[GGA-PBEsol] Hf2Co6C (Fm-3m): formation energy = -0.44 eV/atom
[vdW-DF-cx] orthorhombic Nb6MoPd (#47) (remark: doubtful: it includes the strain energy of another functional's geometry): energy relative to the I4/mmm order = -23.43 meV/atom
[vdW-DF2] monoclinic Cu2Ni3Sn2 (#12): density of states within about 0.2 eV of the Fermi level = 0.632 states/eV per atom
[vdW-DF2] Be2Sn2P3Sb (C2), on the lattice of Be2Sn2P3As: theoretical band gap = 0.28 eV
[GGA-PBEsol] tetragonal Mg2Hf2Ti (#139): formation energy = 0.02 eV/atom
[RPA@PBEsol] cubic Ni3AuO (#221) (remark: doubtful: it includes the strain energy of another functional's geometry): formation energy = -0.24 eV/atom
[PET-OMAD-S+D3(BJ) (machine-learned potential)] triclinic C10H10Cl2HgN6O2 (#2), at 1 GPa: volume = 9.8 Å³/atom; vs experimental value: C10H10Cl2HgN6O2 (P-1) at ambient pressure: volume = 11.54 Å³/atom (298 K, diffraction)
[PET-MAD-S 1.6 (machine-learned potential)] La2YBiSb (Pmc21): shear modulus (Hill average) = 30.16 GPa, Young's modulus (Hill average) = 75.41 GPa, Poisson's ratio (Hill average) = 0.250, longitudinal speed of sound in a polycrystal = 3.567 km/s, transverse speed of sound in a polycrystal = 2.059 km/s, elastic Debye temperature = 213.1 K
[PET-OMat-S (machine-learned potential)] Cr3Ru4Zn (R-3m): lowest optical phonon at the zone centre (negative if imaginary) = 96.66 cm⁻¹
[GGA-PBEsol] tetragonal Cr5B3 (#140): density of states within about 0.4 eV of the Fermi level = 0.797 states/eV per atom
[GGA-PBEsol] tetragonal Cs2VCl5Br (#107): net magnetic moment = 0.11 μB/atom
[HSE] orthorhombic V6Cr5In (#71): theoretical band gap = 0.00 eV
[SCAN+rVV10] trigonal PbCd2SeTe2 (#156), at 1 GPa: hole mass (harmonic mean over directions) = 0.322 m_e
[HSE] HfFe4Al8 (I4/mmm), at 5 GPa: net magnetic moment = 0.65 μB/atom
[r2SCAN+rVV10] FeSnPb (Ima2), no spin: density of states within about 0.4 eV of the Fermi level = 1.218 states/eV per atom
[GGA-PBEsol] monoclinic InAl2As3 (#9): theoretical band gap = 1.11 eV
[GGA-PBEsol] monoclinic IrTaO4 (#13) (remark: without LO-TO splitting): highest zone-center phonon frequency = 767 cm-1
[GGA-PBEsol] trigonal B3Al3As2Sb4 (#156): density of states within about 0.4 eV of the Fermi level = 0.224 states/eV per atom, shear modulus (Hill average) = 27.40 GPa, Young's modulus (Hill average) = 72.44 GPa, elastic constant C11 = 86.98 GPa, elastic constant C12 = 49.99 GPa, elastic constant C13 = 44.08 GPa
[GGA-PBEsol] monoclinic Sr4SbAsBr2 (#11): volume = 33.9 Å³/atom
[HSE03+SOC] trigonal NiAgCu2Al6 (#156): theoretical band gap = 0.00 eV
[LDA] orthorhombic CoNiAgCu (#25), +1% uniaxial strain along [001]: volume = 11.9 Å³/atom
[GGA-PBEsol] tetragonal ordered Cs0.5Na0.5Br (#129) (remark: without LO-TO splitting): highest zone-center phonon frequency = 203 cm-1
[LDA] hexagonal CeMn3B2 (#191): density of states within about 0.2 eV of the Fermi level = 1.126 states/eV per atom, spin polarisation near the Fermi level = -55.63 %, largest spin moment on one atom = 1.301 μB
[AM05] tetragonal Zr2RhNiCu2In2 (#115) (remark: doubtful: it includes the strain energy of another functional's geometry): formation energy = -0.41 eV/atom
[CHGNet 0.3.0 (machine-learned potential)] Ca2Cu6P5 (I4/mmm), -1.6% biaxial strain in the (001) plane: volume = 15.0 Å³/atom
[GGA-PBEsol] TiTaO4 (I-4m2), -0.8% biaxial strain in the (001) plane: volume = 12.2 Å³/atom
[r²SCAN] trigonal CdHg3Zn4Se8 (#156): theoretical band gap = 0.22 eV
[MS-PBEl] Bi4Sb2Se9 (Cm) (remark: doubtful: it includes the strain energy of another functional's geometry): formation energy = -0.26 eV/atom
[TPSS] trigonal Ti2SiCrC4 (#156) (remark: doubtful: the run may have ended in a false, metastable or unconverged electronic or spin state): density of states within about 0.2 eV of the Fermi level = 0.581 states/eV per atom, largest spin moment on one atom = 0.001 μB
[rev-vdW-DF2] monoclinic NaHSe (sodium hydrogen selenide) (#11): volume = 19.4 Å³/atom
[PBEsol+D3(BJ)] trigonal Ga3AlSe2S2 (#156): hole mass (harmonic mean over directions) = 0.471 m_e
[r2SCAN+D3(BJ)] monoclinic CH7P7O4 (#7), +2% biaxial strain in the (100) plane (remark: doubtful): hole mass (harmonic mean over directions) = 1.583 m_e